Crystal  Symmetry  System  Method  Remark  Result  experiment
KGaO2  Pna21  -  r2SCAN  -  ρ_calc 3.82 g/cm³; E_compound − E_competing phases 10 meV/atom; crystal binding energy relative to isolated atoms 4.38 eV per atom  KGaO2 (Pbca): density 3.78 g/cm³
Si3As4O12  R3c, No. 161  -  HSE06  -  calculated energy band gap 5.96 eV  -
Ga2Se5  C2, No. 5  temperature: 900, bands: hse06, carriers: holes, doping: 19  phonons at Γ and the response to a field (r2SCAN+rVV10)  -  static dielectric constant used in AMSET 14.6; effective polar optical phonon energy ħω_po 25 meV  -
SiS2  P42/mcm, No. 132  -  HSE06  -  volume per atom 34.9 Å³ per atom  SiS2 (I-42d): volume 21.34 Å³/atom (diffraction)
HgGaAlSiAs4  I-4, No. 82  -  HSE06  -  calculated minimum direct band gap 1.51 eV; calculated energy gap including spin-orbit interaction 1.41 eV  -
NaAs  P4/mmm  -  r2SCAN, from the optical spectrum  -  ωp,intra 8.20 eV  -
AuSbTe  C2/c, No. 15  -  r2SCAN+rVV10  -  ρ_calc 9.02 g/cm³; E_compound − E_competing phases -35 meV/atom; crystal binding energy relative to isolated atoms 3.12 eV per atom  -
ScTiH4  R-3m, No. 166  -  r2SCAN+rVV10  -  volume per atom 7.9 Å³ per atom  -
beta′-CuZn  -  -  r2SCAN+rVV10  -  volume per atom 12.3 Å³ per atom  volume 12.77 Å³/atom (diffraction)
Cs2Hg2ZnSnSb4  P3m1  -  Boltzmann equation in r2SCAN  without scattering by electrons; metallic, and in good metals electrons carry most of the heat; the lattice part leaves out scattering by electrons, so may be too high  κph anisotropy ratio (max/min, 300 K, r2SCAN-BTE) 3.98; lattice thermal conductivity along the least conductive direction at 300 K (BTE, r2SCAN) 0.24 W/m-K; r2SCAN direction-averaged lattice thermal conductivity κL at 300 K 0.73 W/m-K  -
Cu8ZnCoTa6O24  R3, No. 146  temperature: 300  r2SCAN+U  without scattering by spins  lattice thermal conductivity along the most conductive direction at 300 K (BTE, r2SCAN+U) 3.20 W/m-K; r2SCAN+U BTE mean phonon thermal conductivity at 300 K neglecting phonon-isotope scattering 2.96 W/m-K; lattice thermal conductivity along the a axis at 300 K from the Boltzmann transport equation with r2SCAN+U 2.82 W/m-K; lattice thermal conductivity along the b axis at 300 K (BTE, r2SCAN+U) 2.82 W/m-K; κL along c at 300 K (r2SCAN+U, phonon BTE) 3.20 W/m-K  -
MoH2  Fm-3m, No. 225  -  phonons alone in r2SCAN, at 300 K  -  electron mean free path λ at 300 K (r2SCAN) 2.8 nm  -
SiTe2(110) surface  Ibam, No. 72  -  r2SCAN  -  surface energy γ 0.04 J/m^2  -
Cu3GeTa3O11  R-3c  -  r2SCAN+U  -  ρ_calc 8.14 g/cm³; E_compound − E_competing phases 19 meV/atom  -
ScBe2  P6/mmm  -  r2SCAN  -  G 77 GPa; modulus of elasticity in tension 181 GPa  -
Ca9Sn3Si4O16I8  P1, No. 1  -  r2SCAN+rVV10  -  ρ_calc 4.46 g/cm³; E_compound − E_competing phases 28 meV/atom; crystal binding energy relative to isolated atoms 5.26 eV per atom  -
2H-YCuO2  P63/mmc  temperature: 300  Boltzmann equation in PET-MAD, on a structure that the potential relaxed and DFT didn't  -  κC/(κP + κC) at 300 K (phonon BTE, ML potential) 0.45 %; four-phonon scattering rate normalized to the total rate for heat-carrying phonons at 300 K (BTE with MLP force constants) 10.6 %; thermal-conductivity-weighted median phonon mean free path at 300 K from the BTE with a machine-learning interatomic potential 182.3 nm; phonon thermal conductivity along a at 300 K from the BTE with MLIP force constants 20.85 W/m-K; lattice thermal conductivity along the b axis at 300 K from the Boltzmann transport equation with a machine-learning potential 20.85 W/m-K; lattice thermal conductivity along [001] at 300 K obtained by solving the BTE with MLIP force constants 27.57 W/m-K  -
B2BiAs  P-4m2, No. 115  temperature: 300  r2SCAN+rVV10  -  lattice thermal conductivity along [001] at 300 K obtained by solving the BTE with r2SCAN force constants 85.89 W/m-K  -
LaDyTi2O5S2  I4mm, No. 107  -  r2SCANh  4f levels left out  calculated minimum direct band gap 1.75 eV; calculated energy gap including spin-orbit interaction 1.68 eV  -
Co2Si3Te3  R-3  -  r2SCAN  -  ρ_calc 6.23 g/cm³; E_compound − E_competing phases 156 meV/atom; crystal binding energy relative to isolated atoms 3.91 eV per atom  -
Al11O15N  P1  -  r2SCAN  -  κL along the highest-κ direction at 300 K (r2SCAN, BTE) 30.17 W/m-K  -
KAlO2  Pbca  temperature: 300  Boltzmann equation in r2SCAN+rVV10  -  mean relative phonon linewidth at 300 K (dispersion-corrected r2SCAN) 5.5 %; wave-like tunneling fraction of the lattice thermal conductivity at 300 K from r2SCAN with van der Waals corrections 53 %  -
Pb3(AsO4)2(100) surface  P21/c, No. 14  -  r2SCAN  -  surface energy γ 0.24 J/m^2  -
CdZnInOF5  P21/c, No. 14  -  r2SCAN+rVV10  -  volume per atom 12.8 Å³ per atom  -